{"formula": "Mo₂Si₃C₅", "sg": "R3m", "case": "-1% uniaxial strain parallel to [0001]", "xc": "SevenNet-l3i5 (machine-learned potential)", "remark": "without LO-TO splitting", "highest Γ-point phonon frequency [cm-1]": 915}
{"formula": "NbInSr₂O₆", "sg": "Fm-3m", "xc": "DFT-PBEsol", "remark": "without LO-TO splitting", "highest Γ-point phonon frequency [cm-1]": 848}
{"formula": "SnHfS₄", "sg": "P3m1", "xc": "r2SCAN+D3(BJ)", "remark": "without LO-TO splitting", "highest Γ-point phonon frequency [cm-1]": 360}
{"formula": "CrB4", "sg": "Immm", "case": "+1.6% biaxial strain in the (001) plane, other dimensions held", "xc": "DFT-HSE06", "remark": "without LO-TO splitting", "highest Γ-point phonon frequency [cm-1]": 978}
{"formula": "Sr₂Ba₂AsSbI₂", "sg": "P2/m", "xc": "DFT-HSE06", "remark": "without LO-TO splitting", "highest Γ-point phonon frequency [cm-1]": 140}
{"formula": "cubic spinel Ge₃N₄", "case": "-1.5% uniaxial strain parallel to [111]", "xc": "DFT-PBEsol", "remark": "without LO-TO splitting", "highest Γ-point phonon frequency [cm-1]": 841, "experiment": "unstrained Ge3N4 (Fd-3m): highest zone-centre phonon = 854 cm⁻¹ (polycrystal, Raman)"}
{"formula": "Ga₃Co₂Mn", "sg": "P4/mmm", "case": "(110) in-plane biaxial strain of -2.4%", "xc": "PET-OMat-S (machine-learned potential)", "remark": "without LO-TO splitting", "highest Γ-point phonon frequency [cm-1]": 265}
{"formula": "Al₂Ga₂InP₅", "sg": "R3m", "xc": "DFT-PBEsol", "remark": "without LO-TO splitting", "highest Γ-point phonon frequency [cm-1]": 452}
{"formula": "Au₂Cu₂Mo", "sg": "P-3m1", "case": "lattice parameters set to MoPd₂Au₂ values", "xc": "SevenNet-l3i5 (machine-learned potential)", "remark": "without LO-TO splitting", "highest Γ-point phonon frequency [cm-1]": 209}
{"formula": "Zn3InSnSe2", "sg": "R-3m", "xc": "PET-OMat-S (machine-learned potential)", "remark": "without LO-TO splitting", "highest Γ-point phonon frequency [cm-1]": 184}
{"formula": "CdCu₂GeSeTe₃", "sg": "Cm", "case": "(001) in-plane biaxial strain of -1.5%", "xc": "DFT-PBEsol", "remark": "without LO-TO splitting", "highest Γ-point phonon frequency [cm-1]": 236}
{"formula": "NaBO₂", "sg": "I-42d", "xc": "MACE-MPA-0 (machine-learned potential)", "remark": "without LO-TO splitting", "highest Γ-point phonon frequency [cm-1]": 953}